cubic O$_{3}$Sc$_{2}$
functional: revPBE+D3
C33: 268 GPa
C44: 85.6 GPa
C66: 85.6 GPa

half-Heusler HfPtSn
functional: optB88-vdW
cell length a: 6.373 Å
experiment: a = 6.31 Å (diffraction)

AgCs$_{2}$S$_{4}$V [Fddd, #70]
functional: HSE
cell length a: 5.886 Å
lattice constant b: 14.241 Å
lattice constant c: 24.650 Å
experiment: a = 5.846, b = 13.943, c = 24.241 Å (diffraction, on the paper's own axes)

LaPO4 [P21/c]
functional: BEEF-vdW, with its ensemble's spread
formation energy from the elements: -3.05 eV atom⁻¹
experiment: formation enthalpy -1912.5 kJ/mol (monoclinic, 298 K)

Cd2SnO4 [Pbam]
functional: GGA-PBEsol
formation energy from the elements: -1.40 eV atom⁻¹

BaF$_{4}$Ni [Cmc2$_{1}$, #36], on the r2SCAN+U structure
functional: HSE
remark: on the structure from r²SCAN+U, of the electrons alone, at long wavelengths
refractive index n: 1.55
refractive index anisotropy (Δn): 0.0396

barite-type BaCrO$_{4}$
functional: BLYP
cell length a: 9.213 Å
lattice constant b: 5.826 Å
lattice constant c: 7.517 Å
experiment: a = 9.103, b = 5.526, c = 7.337 Å (diffraction, on the paper's own axes)

ClFeO [Pmmn, #59]
functional: r²SCAN
cell length a: 3.325 Å
lattice constant b: 3.742 Å
lattice constant c: 8.178 Å
experiment: a = 3.79 Å (on the paper's own axes)

cubic perovskite F$_{3}$KNi
functional: r²SCAN0
isotropic modulus of rigidity: 49.4 GPa
orientation-averaged Young's modulus: 126 GPa
isotropic transverse contraction ratio: 0.274
C11: 178 GPa
C12: 49.8 GPa
C13: 49.8 GPa
experiment: shear modulus 45.6 GPa (cubic perovskite, 298 K, Hill average of measured single-crystal elastic constants, ultrasonic pulse), Poisson's ratio 0.273 (cubic perovskite, 298 K, Hill average of measured single-crystal elastic constants, ultrasonic pulse)

antifluorite Li$_{2}$Te
functional: GGA-PBE
cell length a: 6.517 Å
experiment: a = 6.504 Å (antifluorite)

O$_{13}$V$_{6}$ [C2/m, #12]
functional: vdW-DF-cx
local spin moment on V: 0.69 μ_B
local spin moment on O: 0.11 μ_B

RTA (AsO$_{5}$RbTi)
functional: HSEsol
formation energy from the elements: -2.31 eV atom⁻¹